Calculated properties

HLE16 run on Ag3K2RbSb2 (space group R-3m) finished: calculated electronic band gap = 2.2 eV
HSE06 run on ZrMo2N (space group Cmmm), constrained to the Hf2ZrN lattice finished: N(E) within ~0.2 eV of EF = 0.781 states/eV per atom, average Fermi velocity = 3.289 10⁵ m/s
r²SCAN run on CuNi2Pt3 (space group P4/mmm) (remark: doubtful) finished: arithmetic mean of the Voigt and Reuss shear moduli = 89.21 GPa, polycrystalline Young's modulus (Hill) = 236.4 GPa, elastic stiffness coefficient c11 = 364.9 GPa, elastic stiffness coefficient c12 = 140.8 GPa, elastic stiffness coefficient c13 = 187.9 GPa, elastic stiffness coefficient c33 = 271.3 GPa
HISS run on Ni2Nb3Ta (space group Amm2), biaxial ε∥ = -0.8%, (100) plane finished: calculated electronic band gap = 0.0 eV
LDA run on MoSnTe4 (space group Cm) finished: cell volume per atom = 27 Å3/atom
HSE06 run on Zr3Mg (space group Pm-3m) (remark: doubtful) finished: average Fermi velocity = 1.781 10⁵ m/s
GW (G0W0 from r2SCAN) run on Ti2Ca3O7 (space group I4/mmm) finished: calculated electronic band gap = 3.7 eV; vs measured: Ti2Ca3O7 (Cmc21): band gap 3.94 eV (single crystal, 300 K, optical absorption)
MACE-MPA-0 (machine-learned potential) run on Ba5SrB2P2O6 (space group P-6m2) finished: cell volume per atom = 22 Å3/atom